Simulation summary

With BLYP, we obtain for Pd2GeSi [No. 123] (at 8 GPa) a mean atomic volume of 15.6 Å^3/atom.

With PBEsol, we obtain for Mn6MgInC2 [No. 225] (spins ferromagnetic) a lattice parameter along the a axis of 7.697 Å, a mass density of 7.178 g/cc and a mean NN distance of 2.084 Å.

With PBEsol, we obtain for Zn4GeSiO8 [No. 82] (+4.5% uniaxial strain along [100]) an average electron effective mass of 0.28 m_e.

When PbTe (Fm-3m) is measured, the volume is 33.73 Å³/atom (diffraction). Calculations on rock salt lead telluride with PBEsol yield a mean atomic volume of 33.3 Å^3/atom.

Calculations on W2MoSi6 [C222] (-1.6% biaxial strain in the (100) plane) with r2SCAN yield an energy relative to the unstrained structure of 12.35 meV/atom and an average in-plane stress (σ_xx + σ_yy)/2 (tensile > 0) of -9.443 GPa.

Calculations on HgAlO2 [No. 166] with r2SCAN yield a mean atomic volume of 11.6 Å^3/atom.

With PBE, we obtain for Si3GeN4SeO [No. 1] (-1.5% biaxial strain in the (100) plane) a calculated bandgap energy of 3.71 eV.

With r2SCAN, we obtain for Pb2SnSeTe2 [Cm] (-1.5% biaxial strain in the (100) plane) a distance from Se to its farthest first-shell neighbor of 3.301 Å and a relative change in the (100) interplanar spacing of 1.550 %.